{"formula": "NiCu2", "sg": "I4/mmm", "case": "on the lattice of PtCu2", "xc": "PBE", "remark": "doubtful", "density of states within about 0.2 eV of the Fermi level [states/eV per atom]": 0.664}
{"formula": "PtAg", "sg": "P-6m2", "case": "+0.75% uniaxial strain along [0001]", "xc": "PBEsol", "density of states within about 0.2 eV of the Fermi level [states/eV per atom]": 0.388, "mean Fermi velocity [10⁵ m/s]": 8.765, "energy relative to the unstrained cell [meV/atom]": 0.445, "uniaxial stress, positive in tension [GPa]": 1.743}
{"formula": "Ta6Mo", "sg": "C2/m", "xc": "optB88-vdW", "density of states within about 0.2 eV of the Fermi level [states/eV per atom]": 1.096}
{"formula": "MnPtNi6", "sg": "P4/mmm", "case": "on the lattice of MnFeNi6", "xc": "PBE", "density of states within about 0.2 eV of the Fermi level [states/eV per atom]": 1.517, "spin polarisation near the Fermi level [%]": -21.79, "largest spin moment on one atom [μB]": 2.869}
{"formula": "WMo2", "sg": "I4/mmm", "xc": "PW91", "density of states within about 0.2 eV of the Fermi level [states/eV per atom]": 0.565, "mean Fermi velocity [10⁵ m/s]": 7.169}
{"formula": "Ti3Ge", "sg": "Pm-3n", "xc": "r2SCAN", "density of states within about 0.2 eV of the Fermi level [states/eV per atom]": 1.434}
{"formula": "Hf2TiCrN4", "sg": "P2/m", "xc": "PBE", "density of states within about 0.2 eV of the Fermi level [states/eV per atom]": 0.412, "spin polarisation near the Fermi level [%]": -14.68, "largest spin moment on one atom [μB]": 1.543}
{"formula": "Pb2TiMnO6", "sg": "P4/mmm", "xc": "PBE", "density of states within about 0.2 eV of the Fermi level [states/eV per atom]": 0.157, "spin polarisation near the Fermi level [%]": 92.23, "largest spin moment on one atom [μB]": 2.726}
{"formula": "cubic ReO3", "case": "at 15 GPa", "xc": "SCAN", "remark": "doubtful", "density of states within about 0.2 eV of the Fermi level [states/eV per atom]": 0.197}
{"formula": "Pt6PbSi2", "sg": "P-62m", "xc": "PBE", "density of states within about 0.2 eV of the Fermi level [states/eV per atom]": 0.219}
{"formula": "Ni", "sg": "I4/mmm", "xc": "WC", "density of states within about 0.2 eV of the Fermi level [states/eV per atom]": 1.381, "mean Fermi velocity [10⁵ m/s]": 3.253, "spin polarisation near the Fermi level [%]": -70.03, "largest spin moment on one atom [μB]": 0.632, "experimental value": "Ni (Fm-3m): ordered moment = 0.6 μB (for Ni, reduced to saturation at 0 K)"}
{"formula": "HfTiVN3", "sg": "P3m1", "xc": "PBE+SOC", "remark": "doubtful", "density of states within about 0.2 eV of the Fermi level [states/eV per atom]": 0.508}
{"formula": "WHf4C5", "sg": "R-3m", "xc": "r2SCAN", "density of states within about 0.2 eV of the Fermi level [states/eV per atom]": 0.177}
{"formula": "D023 ZrAl3", "sg": "I4/mmm", "xc": "SCAN", "density of states within about 0.2 eV of the Fermi level [states/eV per atom]": 0.256}
{"formula": "Pd4Co2Si3", "sg": "Amm2", "case": "spins ferromagnetic", "xc": "PBEsol", "density of states within about 0.2 eV of the Fermi level [states/eV per atom]": 0.607, "spin polarisation near the Fermi level [%]": -19.38, "largest spin moment on one atom [μB]": 0.362}
{"formula": "NiCu3", "sg": "C2/m", "case": "+2.25% biaxial strain in the (001) plane, other dimensions held", "xc": "PBEsol", "density of states within about 0.2 eV of the Fermi level [states/eV per atom]": 0.542, "energy relative to the unstrained cell [meV/atom]": 12.55, "mean in-plane stress, positive in tension [GPa]": 7.986}
{"formula": "ordered W0.875Mo0.125", "sg": "P-4m2", "case": "+0.8% uniaxial strain along [001]", "xc": "r2SCAN", "density of states within about 0.2 eV of the Fermi level [states/eV per atom]": 0.296}
{"formula": "SnGe4Pb", "sg": "P3m1", "xc": "PBEsol", "density of states within about 0.2 eV of the Fermi level [states/eV per atom]": 0.128}
{"formula": "ordered Si0.5Sn0.5", "sg": "Fm-3m", "xc": "SCAN", "density of states within about 0.2 eV of the Fermi level [states/eV per atom]": 0.503, "mean Fermi velocity [10⁵ m/s]": 13.24}
{"formula": "C54 TiSi2", "case": "+1% uniaxial strain along [001]", "xc": "PBEsol", "density of states within about 0.2 eV of the Fermi level [states/eV per atom]": 0.371, "energy relative to the unstrained cell [meV/atom]": 1.608, "uniaxial stress, positive in tension [GPa]": 4.001}
{"formula": "TaVWN3", "sg": "Amm2", "case": "at 6 GPa", "xc": "vdW-DF-cx", "density of states within about 0.2 eV of the Fermi level [states/eV per atom]": 0.401}
{"formula": "InAlB2N4", "sg": "P3m1", "xc": "PBE+D3(BJ)", "density of states within about 0.2 eV of the Fermi level [states/eV per atom]": 0.306}
{"formula": "Rh", "sg": "Fm-3m", "xc": "LDA", "density of states within about 0.2 eV of the Fermi level [states/eV per atom]": 1.279, "mean Fermi velocity [10⁵ m/s]": 6.179}
{"formula": "Be", "sg": "P63/mmc", "case": "-1.6% biaxial strain in the (0001) plane", "xc": "PBE", "density of states within about 0.2 eV of the Fermi level [states/eV per atom]": 0.065}
{"formula": "TaW4CN4", "sg": "P-6m2", "case": "+3% biaxial strain in the (0001) plane", "xc": "LDA (VWN)", "remark": "doubtful: the k-mesh, or the interpolation on it, may be too coarse", "density of states within about 0.2 eV of the Fermi level [states/eV per atom]": 0.418}
{"formula": "WReS4", "sg": "P-6m2", "xc": "PBE+rVV10L", "density of states within about 0.2 eV of the Fermi level [states/eV per atom]": 0.634}
{"formula": "Mn3Ga", "sg": "Pm-3n", "xc": "PBEsol", "density of states within about 0.2 eV of the Fermi level [states/eV per atom]": 1.426, "spin polarisation near the Fermi level [%]": 31.77, "largest spin moment on one atom [μB]": 0.293, "experimental value": "Mn3Ga (I4/mmm): ordered moment = 2 μB (powder, for Mn, neutron diffraction)"}
{"formula": "Na2PbPBr", "sg": "Cmmm", "xc": "LDA", "remark": "doubtful", "density of states within about 0.2 eV of the Fermi level [states/eV per atom]": 0.184}
{"formula": "Sr2WMoO6", "sg": "Fm-3m", "xc": "r2SCAN", "density of states within about 0.2 eV of the Fermi level [states/eV per atom]": 0.185, "spin polarisation near the Fermi level [%]": -49.39, "largest spin moment on one atom [μB]": 1.245}
{"formula": "MoPt9", "sg": "P-6m2", "case": "on the lattice of MoRu9", "xc": "rev-vdW-DF2", "density of states within about 0.2 eV of the Fermi level [states/eV per atom]": 1.392}
{"formula": "Fe", "sg": "Fm-3m", "xc": "r2SCAN", "remark": "doubtful", "density of states within about 0.2 eV of the Fermi level [states/eV per atom]": 1.559, "mean Fermi velocity [10⁵ m/s]": 3.844, "shear modulus (Hill average) [GPa]": 191.7, "Young's modulus (Hill average) [GPa]": 479.2, "elastic constant C11 [GPa]": 463.5, "elastic constant C12 [GPa]": 247.3, "experimental value": "Fe (Im-3m): shear modulus = 81.6 GPa (293 K, soft); Fe (bcc, Im-3m): Young's modulus = 200 GPa (average)"}
{"formula": "Eu3GaO", "sg": "Pm-3m", "case": "+3% uniaxial strain along [111]", "xc": "PBE", "remark": "doubtful", "density of states within about 0.2 eV of the Fermi level [states/eV per atom]": 1.978, "spin polarisation near the Fermi level [%]": 55.77}